TiSiC2 [P3m1], Fe substituting for Si (site 4 of 4), 1 in 12 by r2SCAN meta-GGA => lattice parameter a 3.195 Å, unit-cell parameter c 21.28 Å, average bond length at the dopant site (4 nearest neighbors) 1.985 Å, volume change per atom 0.436 %
SnPtS4 [P2/m], sheet, 4 layers by HSE06@PBE => calculated min. direct gap 1.963 eV
ordered Sn0.375Si0.25Ge0.375 [#8] by r2SCAN meta-GGA => D(E) averaged from about 0.4 eV below to about 0.4 eV above EF 0.128 states/eV per atom, energy relative to the composition-weighted average of Sn3Ge5 and Sn3Si5 in their Cm forms -1.967 meV/atom
SnSiO4 [Cmmm], neutral O vacancy (3-fold site), 24-atom cell by PBE0@PBE => calculated maximum gap around the Fermi energy 4.183 eV, calculated energy gap between occupied and unoccupied states 4.183 eV
anatase HfO2 [I41/amd], (001) surface, 13.1 Å film by GGA-PBEsol => electron affinity 2.44 eV; vs expt.: HfO2 (phase not stated): electron affinity 2.7 eV
zirconium nitride [#139], Sc_Zr, 1-in-16 doping, with +3% equibiaxial strain parallel to (001) by GGA-PBE => lattice parameter a 3.348 Å, unit-cell parameter c 4.537 Å, average bond length at the dopant site (6 nearest neighbors) 2.320 Å, volume change per atom -0.090 %
scandium gallium oxide (ScGa3O6) [#146] by GGA-PBE (remark: doubtful: it includes the strain energy of another functional's geometry) => energy relative to the composition-weighted average of Sc2O3 and Ga2O3 in their R-3c forms 20.86 meV/atom
TiIrO4 [Cmmm], (100) surface, 12.7 Å film by DFT-LDA => E_surf 1.70 J/m2
rock-salt NaBr [Fm-3m] by GGA-PBE => Hill-averaged Poisson ratio 0.252, isotropic aggregate VP 3.343 km s⁻¹, vt (polycrystal) 1.924 km s⁻¹, Debye temperature ΘD from the average sound velocity 211.3 K; vs expt.: Poisson's ratio 0.26 (cubic, polycrystal, 293 K), longitudinal speed of sound 3.33 km/s (298 K), transverse speed of sound 1.89 km/s (at 298 K), Debye temperature 225 K (from elastic constants at 4.2 K)
sodium antimonide (NaSb) [#14] by GGA-PBEsol => lattice parameter a 6.697 Å, b-axis lattice constant 6.328 Å, unit-cell parameter c 12.34 Å, ρ_calc 4.139 g/cm3, average nearest-neighbour interatomic distance 3.035 Å, angle between the a and c axes of the conventional cell 117.3 degrees; vs expt.: a = 6.8, b = 6.34, c = 12.48 Å (experimental cell quoted from Crystal Structures 1, on the paper's own axes), density 4.03 g/cm³ (monoclinic, calculated density)
InGaSe2 [Cm], sheet, 2 layers by HSE06@PBE (remark: doubtful) => electron affinity 4.00 eV
ordered Mg0.5Cd0.5In2O4 [#216], V_O[0] (next to 1 Cd and 3 In), 28-atom simulation cell by GGA-PBEsol => mean outward NN displacement Δr around the defect -0.122 Å, greatest distance moved by any host atom 0.418 Å
Cd2P3I [#15] by GGA-PBEsol => lattice parameter a 8.216 Å, b-axis lattice constant 9.259 Å, unit-cell parameter c 7.476 Å, ρ_calc 5.269 g/cm3, average nearest-neighbour interatomic distance 2.451 Å, angle between the a and c axes of the conventional cell 99.73 degrees; vs expt.: a = 8.243, b = 9.334, c = 7.516 Å (on the paper's own axes)
PdTeSe(11-20) slab [#156], d_slab = 4.0 Å by GGA-PBE => average nearest-neighbour interatomic distance 2.537 Å, z_max − z_min of the slab's atomic positions 2.700 Å, shortest interatomic distance 2.530 Å
K [Im-3m], (111) surface, 7.5 Å film by GGA-PBE => calculated bandgap energy 0.00 eV; vs expt.: bulk K (Im-3m): band gap 0 eV (a metal, no gap)
ordered Hg0.5Zn0.5S [#156], Li_Hg, 1 out of 9 by GGA-PBEsol => lattice parameter a 3.908 Å, unit-cell parameter c 6.582 Å, average bond length at the dopant site (4 nearest neighbors) 2.367 Å, volume change per atom -1.925 %
ordered LiGaTe1.5Se0.5 [#42] by GGA-PBEsol (remark: doubtful) => mh* (harmonic average over directions) 0.663 m0
SrPbGeO4 [#19], F_O (site 1 of 4), 1 out of 16 by GGA-PBE => lattice parameter a 6.131 Å, b-axis lattice constant 7.347 Å, unit-cell parameter c 10.27 Å, mean dopant–nearest-neighbour distance 2.335 Å, volume change per atom 1.568 %
tantalum phosphide [#187], Hf_Ta, 1-in-18 doping, with -1.2% equibiaxial strain parallel to (0001) by TPSS => D(E) averaged from about 0.4 eV below to about 0.4 eV above EF 0.206 states/eV per atom
ditantalum silicide [#140] by GGA-PBEsol => D(E) averaged from about 0.4 eV below to about 0.4 eV above EF 0.590 states/eV per atom
In3GaP4 [P1], neutral In-on-Ga antisite, 32-atom cell by HSE06 hybrid DFT => calculated maximum gap around the Fermi energy 1.679 eV, calculated energy gap between occupied and unoccupied states 1.679 eV; vs expt.: In0.75Ga0.25P (P63mc): band gap 1.6 eV (nanostructure, 10 K, photoluminescence assigned to band-to-band emission)
Y2Sc2Si3 [P-6m2], neutral Y vacancy (3-fold site), 28-atom cell, from the pure elements by DFT-LDA (remark: doubtful: it includes the strain energy of another functional's geometry) => defect formation enthalpy ΔHf 3.83 eV
Na2LiSbO4(11-20) slab [#187], d_slab = 3.6 Å by GGA-PBEsol => E_surf 0.25 J/m2
nickel platinum silicide (Ni3PtSi4) [#6], Co_Ni (site 2 of 3), 1 out of 12 by r2SCAN+rVV10 => ΔE_sub -0.09 eV
CuNi3 [Pm-3m], (111) surface, 4.0 Å film by GGA-PBEsol => work function 5.14 eV
Os [P63/mmc], (10-10) surface, 9.4 Å film by GGA-PBEsol => E_surf 3.86 J/m2
4H-Ge [P63/mmc], (0001) surface, 19.7 Å film, hydrogen-capped by GGA-PBE => ionisation energy 4.27 eV
cubic Mn3Ga [#225], Ti_Mn (next to 8 Mn), 1 out of 24 by GGA-PBE (remark: not the ground state; doubtful) => lattice parameter a 5.777 Å, average bond length at the dopant site (8 nearest neighbors) 2.548 Å, volume change per atom 1.346 %
magnesium manganese telluride (Mg3MnTe4) [#115], V_Te[0] (next to 4 Mg), 32-atom simulation cell by r2SCANh => calculated maximum gap around the Fermi energy 2.530 eV, calculated energy gap between occupied and unoccupied states 2.530 eV, total spin magnetic moment of the cell 0.000 μ_B, highest spin magnetic moment among all atomic sites 4.430 μ_B
rhodium, Rh_i[0], supercell size: 27 atoms, reference: pure elements by LAK (remark: doubtful: it includes the strain energy of another functional's geometry) => defect formation enthalpy ΔHf 10.12 eV
ordered In0.5Ga0.5Sb(11-20) slab [#156], d_slab = 9.1 Å by GGA-PBEsol => ionisation energy 4.83 eV
alpha-diplatinum silicide(101) slab, d_slab = 9.8 Å by GGA-PBEsol => work function 5.08 eV; vs expt.: Pt2Si (I4/mmm): work function 5.6 eV (approximate mid-value of reported values)